DFT results

| crystal | symmetry | system | method | remark | volume [Å³ per atom] | experimental value |
|---|---|---|---|---|---|---|
| wurtzite GaP | - | at 0.5 GPa | SevenNet-0 (machine-learned potential) | - | 20.7 | GaP (F-43m) at ambient pressure: volume 20.24 Å³/atom (diffraction) |
| trigonal Ti3S2Te4 | No. 156 | at 2 GPa | LDA | - | 21.9 | - |
| tetragonal Ni2CuAl | No. 139 | - | HSE06 | - | 11.3 | - |
| WNi4 | I4/m | - | r²SCAN+SOC | - | 11.4 | volume 11.67 Å³/atom (diffraction) |
| cubic NiAlSb | No. 216 | - | LDA | - | 16.6 | - |
| Li2O | P42/mnm | +3% biaxial strain in the (001) plane | r2SCAN | - | 9.8 | unstrained Li2O (Fm-3m): volume 8.22 Å³/atom (diffraction) |
| hcp Ru | No. 194 | -1.5% uniaxial strain along [11-20] | r2SCAN | - | 13.4 | unstrained Ru (P63/mmc): volume 13.55 Å³/atom (diffraction) |
| L12 PtNi3 | No. 221 | - | PBEsol | - | 11.7 | - |
| tetragonal ZrAuSn2 | No. 123 | - | PET-MAD-S 1.6 (machine-learned potential) | - | 21.1 | - |
| orthorhombic PbSiO4 | No. 17 | - | r2SCAN | - | 17.7 | - |
| tetragonal TiNbAu | No. 129 | at 8 GPa | SevenNet-l3i5 (machine-learned potential) | - | 16.7 | - |
| cubic LaSc3S4 | No. 221 | - | r2SCAN | - | 20.2 | - |
| tetragonal Zn2AlPN4 | No. 82 | - | HSE06 | - | 10.4 | - |
| orthorhombic LiZr3 | No. 63 | - | PET-MAD-S 1.6 (machine-learned potential) | - | 22.1 | - |
| monoclinic ScSb2S4Br | No. 12 | - | BEEF-vdW | - | 25.9 | - |
| orthorhombic Ga2AlPSb2 | No. 44 | - | PBEsol | - | 25.5 | - |
| cubic RhZr | No. 221 | - | r2SCAN | - | 17.6 | volume 17.89 Å³/atom (diffraction) |
| rhombohedral CdHg6Se5Te2 | No. 160 | - | r2SCAN | - | 31.1 | - |
| cubic Zr3NbN4 | No. 221 | - | PET-OMAD-S (machine-learned potential) | - | 11.5 | - |
| trigonal Ba3ZrSnPbO9 | No. 156 | - | PBEsol | - | 14.7 | - |
| tetragonal Cs2KRbTe2 | No. 115 | - | vdW-DF2 | - | 56.5 | - |
| tetragonal PdNiGa | No. 129 | - | r²SCAN+rVV10 | - | 13.2 | - |
| orthorhombic TiRh2Si | No. 69 | - | PBEsol | doubtful: it relaxed to a cell whose proportions differ from the given one's by over 8% | 13.4 | - |
| monoclinic SrPb5Te6 | No. 12 | +3% biaxial strain in the (010) plane | r2SCAN | - | 36.8 | - |